hcp Co, (0001) surface, 17.8-Å-thick slab | PBEsol | average nearest-neighbor distance ⟨dNN⟩: 2.410 Å | geometric slab thickness excluding atomic radii: 15.77 Å | shortest nearest-neighbor distance: 2.389 Å
InGaN2 (Cm), C_N center (site 6 of 6), 1-in-18 replacement | PBE | energy of substitution: 2.9 eV
Cs2BrI (P4/mmm), (110) surface, 15.5 Å film | PBE+SOC | E_vac − E_CBM: 1.4 eV
TiTaSi4 (Amm2) | PET-OMat-S (machine-learned potential) | E_form: -0.4 eV/atom
Fe2O3 (R-3c), (0001) surface, 8.9-Å-thick slab | PBE+U (remark: doubtful) | E_vac − E_VBM: 2.6 eV [observed: Fe2O3 (hematite (alpha, corundum type), R-3c): ionisation energy 6.6 eV (film, photoelectron spectroscopy)]
BiSbS3, sheet | r²SCAN | E_vac − E_VBM: 6.1 eV
SeS (P4/mmm) | PBE+D3(BJ) (remark: doubtful: it includes the strain energy of another functional's geometry) | ΔE_mix vs. Cmmm S and Cmmm Se: 6.863 meV/atom
RbBiO2 (C2/c), (001) surface, 5.0-Å-thick slab | PBE | surface energy σ: 0.2 J m-2
PdSe (P42/m) | PBE (remark: doubtful: the average over energy may be far from the value at the Fermi level itself, and can even change the other way) | mean density of states in a window of roughly ±0.4 eV centred on EF: 0.215 states/eV per atom
Al8C3SiGe2 (Cm) | PBEsol | computed band gap Eg: 0.0 eV
zinc-blende InP, v_P^× center, In-rich limit, 32-atom supercell | PBE+D3(BJ) (remark: doubtful: it includes the strain energy of another functional's geometry) | formation energy E_f: 2.4 eV
bcc Ta, v_Ta^× center, supercell size: 32 atoms, reference: pure elements | r²SCAN | formation energy E_f: 3.0 eV [observed: Ta (bcc, Im-3m): vacancy formation energy 3.1 eV (quenched resistivity)]